DFT results

DFT-PBEsol run on Na2PdC2 in P-3m1, (0001) in-plane biaxial strain of +2% (remark: doubtful) finished: harmonic mean of the directional hole effective masses = 0.729 m0
DFT-r2SCAN run on BaWO4 in I41/a, at 6 GPa (remark: doubtful) finished: harmonic mean of the directional hole effective masses = 2.684 m0
DFT-r2SCAN run on tungsten trioxide (WO3) in P-42_1m, (001) in-plane biaxial strain of +2.4% (remark: doubtful) finished: harmonic mean of the directional hole effective masses = 1.656 m0
DFT-r2SCAN run on KBiZr2O6 in Pmm2 (remark: doubtful) finished: harmonic mean of the directional hole effective masses = 1.841 m0
DFT (LDA) run on YScGaN3 in Imm2 finished: harmonic mean of the directional hole effective masses = 0.508 m0
DFT (LDA) run on ordered W0.5Mo0.5S0.25Te1.75 in Pm, +2% strain along the [100] axis, no transverse cell relaxation finished: harmonic mean of the directional hole effective masses = 2.054 m0
DFT-PBEsol run on TaNb2VO10 in P-4 (remark: doubtful) finished: harmonic mean of the directional hole effective masses = 1.834 m0
DFT-PBE run on GaAl2Sb3 in I-4m2 finished: harmonic mean of the directional hole effective masses = 0.129 m0
DFT-PBE run on ScAlO3 in R32, +1.2% uniaxial strain along [0001] (remark: doubtful) finished: harmonic mean of the directional hole effective masses = 1.802 m0
DFT (LDA) run on ordered Ba0.5Sr0.5TiO3 in P4/mmm, (001) in-plane biaxial strain of -0.75% (remark: doubtful) finished: harmonic mean of the directional hole effective masses = 1.091 m0
GLLB-SC run on W2MoS3Se3, sheet finished: harmonic mean of the directional hole effective masses = 0.481 m0
DFT-r2SCAN run on 3R-molybdenum disulfide finished: harmonic mean of the directional hole effective masses = 0.648 m0; vs experiment: MoS2 (2H, P63/mmc): hole mass = 0.8 m_e (in the basal plane, 20 K, ARPES)
PBE+D3(BJ) run on ordered GaSe0.5S0.5 in P3m1 finished: harmonic mean of the directional hole effective masses = 0.304 m0
GFN1-xTB (tight binding) run on ordered W0.75Mo0.25S2 in Imm2 finished: harmonic mean of the directional hole effective masses = 0.753 m0
LDA (VWN) run on MgAl2SiO6 in P-3m1, +3% biaxial (0001) strain at constant perpendicular cell length finished: harmonic mean of the directional hole effective masses = 1.333 m0
DFT (LDA) run on ordered Ga0.5Al0.5As0.5P0.5 in Cm, [100] axis strained uniaxially by -1.5% finished: harmonic mean of the directional hole effective masses = 0.209 m0
DFT-PBE run on YSc2In3N6 in C2/m, +0.5% biaxial strain in the (010) plane (remark: doubtful) finished: harmonic mean of the directional hole effective masses = 0.692 m0
LAK run on Sc5Al2N7 in C2/m finished: harmonic mean of the directional hole effective masses = 0.421 m0
PBE+D3(BJ) run on Sb2SSeI2 in Pmn21, -2.4% uniaxial strain along [010] finished: harmonic mean of the directional hole effective masses = 0.959 m0, E_strained − E_unstrained = 1.666 meV atom⁻¹, uniaxial stress (+ tensile, − compressive) = -0.736 GPa
PBE+D3(BJ) run on GeSi2N4 in Cc (remark: doubtful) finished: harmonic mean of the directional hole effective masses = 1.423 m0
vdW-DF2 run on YLuSi2O7 in C2, (001) in-plane biaxial strain of +1.6% (remark: doubtful) finished: harmonic mean of the directional hole effective masses = 2.507 m0
GLLB-SC run on lead zirconate (PbZrO3) in I4/mcm finished: harmonic mean of the directional hole effective masses = 0.878 m0
DFT-PBEsol run on ordered Ba0.5Ca0.5TiO3 in Amm2 finished: harmonic mean of the directional hole effective masses = 1.310 m0
DFT-PBE run on zirconium molybdate (ZrMo2O8), two-dimensional crystal (remark: doubtful) finished: harmonic mean of the directional hole effective masses = 5.781 m0
LDA (VWN) run on rutile tin dioxide, at 8 gigapascals finished: harmonic mean of the directional hole effective masses = 1.381 m0
DFT-PBEsol run on berlinite (aluminum phosphate), [11-20] axis strained uniaxially by +1.5% (remark: doubtful) finished: harmonic mean of the directional hole effective masses = 4.044 m0
PBE+D3(BJ) run on ordered GaTe0.25Se0.375S0.375 in P3m1 finished: harmonic mean of the directional hole effective masses = 0.259 m0
SCAN run on Al3BP4 in R3m, on the lattice of Al3BAs4 finished: harmonic mean of the directional hole effective masses = 0.305 m0
PW91 run on Zn4HfGeSi2N8 in P1 (remark: doubtful) finished: harmonic mean of the directional hole effective masses = 1.805 m0
DFT-r2SCAN run on indium monosulfide (InS), two-dimensional crystal, ε = +2.4% along the shortest lattice translation, zero transverse strain (remark: doubtful) finished: harmonic mean of the directional hole effective masses = 3.356 m0
WC run on ordered In0.5Ga1.5O3 in R3 (remark: doubtful) finished: harmonic mean of the directional hole effective masses = 1.473 m0
DFT-PBEsol run on Ga6P4SbAs in Pm, (001) in-plane biaxial strain of -2.4% finished: harmonic mean of the directional hole effective masses = 0.174 m0, E_strained − E_unstrained = 14.56 meV atom⁻¹, mean in-plane normal stress in the tension-positive convention = -4.491 GPa